Calculated properties

We ran DFT-PBEsol on trigonal ScYAlN3 [No. 156] (at the lattice parameters of ScInAlN3) and found that its shear modulus (Hill average) is 148.5 GPa, its Young's modulus (Hill average) is 371.2 GPa, its elastic constant C11 is 436.1 GPa, its elastic constant C12 is 159.0 GPa, its elastic constant C13 is 136.5 GPa and its elastic constant C33 is 488.1 GPa.

We ran vdW-DF-C09 on tetragonal AgO4I [No. 121] (remark: doubtful) and found that its shear modulus (Hill average) is 6.58 GPa, its Young's modulus (Hill average) is 18.89 GPa, its elastic constant C11 is 64.92 GPa, its elastic constant C12 is 62.98 GPa, its elastic constant C13 is 33.50 GPa and its elastic constant C33 is 61.50 GPa.

We ran PET-OMAD-S (machine-learned potential) on trigonal ScInAlN3 [No. 164] and found that its shear modulus (Hill average) is 136.7 GPa, its Young's modulus (Hill average) is 334.3 GPa, its elastic constant C11 is 405.0 GPa, its elastic constant C12 is 120.5 GPa, its elastic constant C13 is 80.01 GPa and its elastic constant C33 is 439.6 GPa.

We ran MACE-MPA-0+D3(BJ) (machine-learned potential) on monoclinic MgTiO3 (magnesium titanium trioxide) [No. 12] and found that its shear modulus (Hill average) is 70.27 GPa, its Young's modulus (Hill average) is 183.5 GPa, its Poisson's ratio (Hill average) is 0.305, its longitudinal speed of sound in a polycrystal is 8.156 km/s, its transverse speed of sound in a polycrystal is 4.317 km/s and its elastic Debye temperature is 654.3 K. In experiments on MgTiO3 (R-3), the Debye temperature is 687 K (from elastic constants, from the density and sound velocities measured by Liebermann). In experiments on MgTiO3 (ilmenite structure, R-3), the longitudinal speed of sound is 8.38 km/s (polycrystal) and the transverse speed of sound is 4.49 km/s (polycrystal).